KTiS2 (potassium titanium sulfide) [R3m, no. 160], (11-20) facet, film thickness 3.5 Å by LDA (remark: doubtful: the cell's symmetry or starting geometry may have kept it from a lower structure) → calculated band gap 0.00 eV
Rb2Te5 (rubidium telluride) [C2/m, no. 12], neutral rubidium vacancy (V_Rb), supercell of 28 atoms by HSE06 → calculated maximum gap around the Fermi energy 1.029 eV, calculated HOMO-LUMO energy gap ΔEHL 0.000 eV
SrRuZnP (strontium ruthenium zinc phosphide) [P4/nmm, no. 129], neutral ruthenium vacancy (V_Ru), supercell of 32 atoms by PBEsol → density of states within about 0.4 eV of the Fermi energy 0.458 states/eV per atom
intermetallic Ti3Ir2Sn3 [P-62m, no. 189], substitutional hafnium on the titanium site (Hf_Ti), 1 of 9 replaced by PBEsol → ΔE_sub -0.01 eV
SrPdTe [P-6m2], (11-20) surface, 9.2 Å film by MVS → calculated Eg^dir 1.096 eV
Zn2SiO4 phase II, substitutional beryllium on the silicon site (Be_Si), 1 of 6 replaced by HSE06 → ΔE_sub 6.67 eV
Hf2PSe2 [R-3m, no. 166], two-dimensional crystal, 3-layer-thick film by optB86b-vdW → density of states within about 0.2 eV of the Fermi energy 0.316 states/eV per atom
intermetallic YbPb [P4/mmm, no. 123] by PET-OMat-S (machine-learned potential) → atomic volume 27.5 A^3/atom; vs experiment: volume = 28.72 Å³/atom (diffraction)
stannite Cu2ZnSiTe4, substitutional cobalt on the zinc site (Co_Zn), 1 of 4 replaced by r²SCAN → lattice parameter a 5.970 Å, lattice parameter c 11.86 Å, mean dopant–neighbour distance over the 4 closest atoms 2.607 Å, relative change in volume per atom -0.588 %
B4PAs2Sb [Cm] by PET-MAD-S 1.6 (machine-learned potential) (remark: without LO-TO splitting) → highest Γ-point phonon frequency 743 cm⁻¹
GaVO4 (gallium vanadium oxide) [Cmcm, no. 63] by HSE06 → formation enthalpy -2.20 eV/atom
Cu3P2O8 [R3, no. 146] by r²SCAN (remark: not the ground state) → largest atomic spin magnetic moment 0.700 μB; vs experiment: Cu3P2O8 (P-1): ordered moment = 0.68 μB (for Cu)
intermetallic MoPt2 (1 1 0) surface [Immm, no. 71], film thickness 6.8 Å by PBEsol → specific surface energy 2.30 J m⁻²
Cs2Cd2SPo2 (0 1 0) surface [C2/m, no. 12], film thickness 7.1 Å by BLYP → electron affinity χ 2.31 eV
Y2CI2 [P-3m1, no. 164], two-dimensional crystal, 2-layer-thick film by MS1 → average electron effective mass 0.35 m_e
Cu7Zn2 [P-62m], (10-10) surface, 6.0 Å film by HSE06 → density of states within about 0.2 eV of the Fermi energy 0.277 states/eV per atom
filled skutterudite BaOs4Sb12 by PBEsol → density of states within about 0.4 eV of the Fermi energy 0.723 states/eV per atom
intermetallic Ta2Nb2Ru [C2/m, no. 12] by PBEsol → density of states within about 0.4 eV of the Fermi energy 0.624 states/eV per atom, energy relative to the composition-weighted average of Nb4Ru and Ta4Ru in their R-3m forms -39.31 meV per atom
intermetallic NbPd, slab model of the (101) surface, around 9 Å thick, {111} surface in the parent cubic setting, substitutional Ta on the outermost Nb sites by HSEsol → E_vac − EF 4.87 eV
TiNb2Ge6 (titanium niobium germanide) [C222, no. 21], neutral niobium vacancy (V_Nb), supercell of 36 atoms by LDA → density of states within about 0.4 eV of the Fermi energy 0.379 states/eV per atom
TeAsCl, two-dimensional crystal by WC (remark: doubtful) → electron affinity χ 4.97 eV
intermetallic La3Rh2PtSn3 (10-10) surface [P-62m, no. 189], film thickness 6.5 Å by PBEsol → density of states within about 0.2 eV of the Fermi energy 0.643 states/eV per atom
Cd2HgTe3 (cadmium mercury telluride) [C2, no. 5], substitutional vanadium on the cadmium site, 25% V substitution by PBEsol+SOC (remark: doubtful: the moment doesn't fit the electron count, so bands are partly filled on this k-mesh) → net spin magnetization integrated over the cell 2.593 μB, largest atomic spin magnetic moment 2.310 μB, largest magnitude of the atomic orbital moment μL 0.019 μB
Th2S3-type Ti2O3 [Pnma], Hf substituting for Ti (site 2 of 2), 12.5% Hf by GW (G0W0 from r2SCAN) → calculated maximum gap around the Fermi energy 1.696 eV; vs experiment: undoped Ti2O3 (corundum, R-3c): band gap = 0.2 eV (approximate, semiconducting phase below 390 K)